First-principles data

crystal	symmetry	system	theory	remark	result	experiment
Ta₂W₂C₃N	Fmm2	-3% biaxial strain in the (001) plane	PBE	-	maximum first-shell bond length around nitrogen 2.218 Å; strain component in the direction normal to (001) 1.938 %	-
L10 PtZn	P4/mmm	-2.4% biaxial strain in the (001) plane	PBEsol	-	electronic DOS in a window of about ±0.2 eV centered on the Fermi energy 0.234 states/eV per atom; average band velocity magnitude at EF 11.43 10⁵ m/s; average in-plane stress (tensile positive) -5.455 GPa	-
β-MnO₂	P4₂/mnm	+2.4% biaxial strain in the (001) plane	r2SCAN	-	magnetization M 0.00 μB/atom	-
K₂LuCuI₆	Fm3̄m	-	PET-OMat-S (machine-learned potential)	-	formation enthalpy -1.18 eV per atom	-
Co₂Cu₃	R3̄m	+3% biaxial strain in the (0001) plane, other dimensions held	MACE-MPA-0 (machine-learned potential)	-	ΔE vs. the undeformed cell 23.85 meV/atom; average in-plane stress (tensile positive) 10.13 GPa	-
ZrNb₅C₆	R32	at 3 GPa	r2SCAN	-	volume per atom 11.8 Å³/atom	-
Pd₃Nb₂S₈	Pbam	-	r2SCAN	-	density 4.680 g/cm3; average nearest-neighbour interatomic distance 2.361 Å; unit-cell parameter a 10.62 Å; lattice constant b 14.71 Å; unit-cell parameter c 3.461 Å; S-site bond distance averaged over the first neighbor shell 2.425 Å	-
rhombohedral BaTiO₃	R3m	at 4 GPa	PBE	-	calculated electronic band gap 2.35 eV	BaTiO3 (tetragonal, P4mm) at ambient pressure: band gap 3.2 eV (approximate)
Si₃As₄	I4̄3d	-	LDA	-	wavenumber of the lowest-lying optical phonon at the Brillouin zone centre (negative if imaginary) 46.05 1/cm	-
Th₃Al₂	P4/mbm	+3% biaxial strain in the (001) plane, other dimensions held	PET-MAD-S 1.6 (machine-learned potential)	without LO-TO splitting	highest-frequency Γ mode without LO–TO splitting 275 1/cm	-
TiSiC₂	Cm	+1.6% biaxial strain in the (001) plane	HSEsol	-	calculated electronic band gap 1.64 eV	-
monoclinic NiP2	C2/c	+1.6% biaxial strain in the (100) plane	PBEsol	doubtful: the gap is so narrow that the bands may be inverted	average electron effective mass 0.13 mₑ	-
Y₂PbSnO₆	R3̄	-	MACE-MPA-0 (machine-learned potential)	-	G_Hill 44.41 GPa; Young's modulus (Voigt–Reuss–Hill average) 116.8 GPa; elastic modulus C11 199.2 GPa; elastic modulus C12 106.3 GPa; elastic modulus C13 51.94 GPa; elastic modulus C33 154.3 GPa	-
Sr₂AlNbO₆	P4/mmm	on the lattice of Sr2ScNbO6	TPSS	doubtful	direction-averaged hole mass mh (harmonic mean) 1.285 mₑ	-
CaMg2Sb2	P-3m1	+0.5% uniaxial strain along [11-20]	GW (G0W0@LDA)	-	calculated min. direct gap 1.906 eV	-
ordered Sc₀.₅Ga₀.₅N	P4/mmm	-	WC	-	formation enthalpy -1.03 eV per atom	-
YNbO₄	P4̄m2	-	SevenNet-l3i5 (machine-learned potential)	-	wavenumber of the lowest-lying optical phonon at the Brillouin zone centre (negative if imaginary) -203.5 1/cm	-
TaSTe	-	sheet, +1% biaxial strain in its plane	SevenNet-0 (machine-learned potential)	without LO-TO splitting	highest-frequency Γ mode without LO–TO splitting 253 1/cm	-
GaAlO3	R3c	-	SevenNet-0+D3(BJ) (machine-learned potential)	-	volume per atom 9.2 Å³/atom	-
Cd₃SSeTe	P3m1	-3% biaxial strain in the (11-20) plane, other dimensions held	PBEsol	-	average in-plane stress (tensile positive) -3.796 GPa	-
BaSrZr2O6	Pmm2	+3% uniaxial strain along [001]	PBEsol	doubtful	direction-averaged hole mass mh (harmonic mean) 2.231 mₑ	-
w-BAs	-	+1% biaxial strain in the (0001) plane	PBE	-	volume per atom 14.2 Å³/atom	unstrained BAs (F-43m): volume 13.63 Å³/atom (diffraction)
Cr₃CP	Cmcm	-	PBE	-	formation enthalpy -0.27 eV per atom	-
Cu₆PbSb	P4/mmm	on the lattice of Ni6PbSb	PBEsol	-	electronic DOS in a window of about ±0.2 eV centered on the Fermi energy 0.265 states/eV per atom	-
ordered Sc₀.₅In₀.₅N	C2/m	+2.25% shear strain between [001] and [010]	PBEsol	-	static dielectric constant κ 47.4	-
Sc5AlN6	R3	on the lattice of Ga5AlN6	TPSS	-	average electron effective mass 1.67 mₑ	-
ordered Ga₀.₅Al₀.₅As	P3m1	-	LDA	-	average electron effective mass 0.07 mₑ	-
diamond-cubic Ge	Fd-3m	-	LDA	doubtful: it includes the strain energy of another functional's geometry	relative energy ΔE vs. the lonsdaleite-type polymorph -15.60 meV/atom	-
Be2YN2Cl	P-6m2	-	GW (G0W0@PBE)	-	calculated electronic band gap 2.63 eV	-
La₂Ti₂O₇ pyrochlore	-	-	HSE06	-	calculated min. direct gap 4.363 eV	La2Ti2O7 (monoclinic perovskite, P21): band gap 3.8 eV
HfCo₂	Fd3̄m	-	PBE	-	calculated electronic band gap 0.00 eV	-
ordered Mg₀.₂₅Zn₀.₇₅O	R3m	-	LDA	-	volume per atom 11.6 Å³/atom	-